- SnSi5C3Ge3 (space group P3m1), -1% uniaxial strain along [0001]: PBE mean atomic volume 16.6 A^3/atom
- FeB-type hafnium monosilicide (space group Pnma), (100)-plane biaxial strain: +1.2%: PBEsol longest Si–X distance (X = first-shell neighbor) 2.868 angstrom, (100) out-of-plane strain -0.979 %
- Fe$_{3}$CoPdNi (space group P4mm): optB88-vdW net magnetization 1.87 μB/atom
- LaNi$_{2}$P$_{2}$ (space group I4/mmm): PET-OMat-S (machine-learned potential) mean atomic volume 15.6 A^3/atom; vs measured: volume 15.47 Å³/atom (diffraction)